{"compound": "SnSSe", "space_group": "I2₁2₁2₁", "method": "PBEsol", "lowest optical phonon frequency at Γ (imaginary shown as negative) [cm^-1]": 29.06}
{"compound": "TiTa3", "space_group": "P4/mmm", "method": "LDA", "atomic volume [Å³/atom]": 17}
{"compound": "ordered Ba₀.₅Sr₀.₂₅Ca₀.₂₅", "space_group": "Cmm2", "method": "HSE06", "remark": "doubtful", "Fermi-surface average of v_F [10⁵ m/s]": 3.077}
{"compound": "Si₂CGe", "space_group": "Pmm2", "system": "-1.5% uniaxial strain along [010]", "method": "r2SCAN", "density of states within about 0.2 eV of the Fermi energy [states/eV per atom]": 0.055, "uniaxial tensile stress (negative in compression) [GPa]": -3.175}
{"compound": "CoSnCl₅F", "space_group": "P1", "method": "r2SCAN", "net spin moment [Bohr magnetons per atom]": 0.4}
{"compound": "Lu₂CS", "space_group": "P6₃/mmc", "method": "PBEsol", "formation energy from the elements [eV per atom]": -1.4}
{"compound": "MgNbCu₄", "space_group": "F4̄3m", "method": "r2SCAN", "e-ph coupling constant": 0.419, "electronic MFP λ_e (T = 300 K) [nm]": 3.743}
{"compound": "L12 AuNi₃", "method": "AM05", "net spin moment [Bohr magnetons per atom]": 0.4, "observed": "Ni0.75Au0.25 (alloy, Fm-3m): saturation moment per atom 0.32 μB (quenched solid solution, from saturation magnetisation extrapolated to 0 K)"}
{"compound": "MgIn₂Te₄", "space_group": "I4/m", "method": "HSE06", "calculated lowest direct bandgap [eV]": 1.748}
{"compound": "CuAgAl₂C₂O₂Cl₈", "space_group": "P1", "system": "+1.5% uniaxial strain along [010]", "method": "PET-OMat-S+D3(BJ) (machine-learned potential)", "atomic volume [Å³/atom]": 24}
{"compound": "Nb2Mn", "space_group": "I4/mmm", "method": "HSE06", "formation energy from the elements [eV per atom]": 0.4}
{"compound": "Sr₂GeN₂F₂", "space_group": "P3̄m1", "method": "PET-MAD-S 1.6 (machine-learned potential)", "lowest optical phonon frequency at Γ (imaginary shown as negative) [cm^-1]": 65.47}
{"compound": "InAl₃P₂SbAs", "space_group": "Amm2", "method": "r2SCAN", "formation energy from the elements [eV per atom]": -0.5}
{"compound": "zinc-blende GaSb", "space_group": "F4̄3m", "method": "rev-vdW-DF2", "remark": "without LO-TO splitting", "highest Γ-point phonon frequency [cm^-1]": 213, "observed": "highest zone-centre phonon 225.6 cm⁻¹ (zinc blende, Raman scattering)"}
{"compound": "Hf2Sn3S4Se6", "space_group": "P3m1", "method": "evGW0@r2SCAN", "calculated band gap [eV]": 1.3}
{"compound": "Li₂BaCaAs₂", "space_group": "P3̄m1", "system": "on the lattice of Li2BaCaP2", "method": "HSE06", "remark": "without LO-TO splitting", "highest Γ-point phonon frequency [cm^-1]": 432}
{"compound": "AlB₅P₅As", "space_group": "Pm", "system": "+2% uniaxial strain along [010]", "method": "r2SCAN", "remark": "without LO-TO splitting", "highest Γ-point phonon frequency [cm^-1]": 761}
{"compound": "ordered Si₀.₂₅Ge₀.₇₅", "space_group": "Cmcm", "method": "HSE06", "calculated band gap [eV]": 0.9}
{"compound": "HgBe₄STe₄", "space_group": "R3m", "method": "HSE06", "calculated band gap [eV]": 1.1}
{"compound": "BaAl", "space_group": "I4/mmm", "method": "HSE06", "calculated band gap [eV]": 0.0}
{"compound": "Hf₂InN", "space_group": "P6₃/mmc", "method": "HSE06", "bulk modulus K [GPa]": 155}
{"compound": "Hg2Al", "space_group": "P21/m", "method": "PBEsol", "formation energy from the elements [eV per atom]": 0.0}
{"compound": "Ti₂Ta₅Hf", "space_group": "I4/mmm", "method": "PBEsol", "remark": "without LO-TO splitting", "highest Γ-point phonon frequency [cm^-1]": 208}
{"compound": "VReS₃Te", "space_group": "P3m1", "method": "LDA", "density of states within about 0.2 eV of the Fermi energy [states/eV per atom]": 0.783}
{"compound": "L21 Co₂MnGa", "system": "+0.8% uniaxial strain along [110]", "method": "PBEsol", "atomic volume [Å³/atom]": 11}
{"compound": "alpha-VIr", "space_group": "Cmmm", "method": "SG4", "atomic volume [Å³/atom]": 13, "observed": "volume 13.67 Å³/atom (diffraction)"}
{"compound": "NaCaLaCl6", "space_group": "P3", "method": "HSE06", "formation energy from the elements [eV per atom]": -2.4}
{"compound": "AgAlSnS₄", "space_group": "I4̄", "method": "HSE06", "calculated band gap [eV]": 2.8}
{"compound": "Rb₂CaMgF₆", "space_group": "Fm3̄m", "system": "at 1.5 GPa", "method": "SevenNet-0+D3(BJ) (machine-learned potential)", "remark": "without LO-TO splitting", "highest Γ-point phonon frequency [cm^-1]": 483}
{"compound": "ZnCu₅", "space_group": "P4/mmm", "method": "r2SCAN", "ab-plane electron-phonon resistivity at room temperature [μΩ cm]": 2.680, "phonon-limited electrical resistivity ρ_c at room temperature [μΩ cm]": 2.704, "e-ph coupling constant": 0.166, "electronic MFP λ_e (T = 300 K) [nm]": 29.85}
{"compound": "Rh5Sn", "space_group": "R32", "method": "MACE-MPA-0 (machine-learned potential)", "remark": "without LO-TO splitting", "highest Γ-point phonon frequency [cm^-1]": 207}
{"compound": "Li₂BaGeO₄", "space_group": "I4̄2m", "method": "rigid-ion Morse (force field)", "atomic volume [Å³/atom]": 13}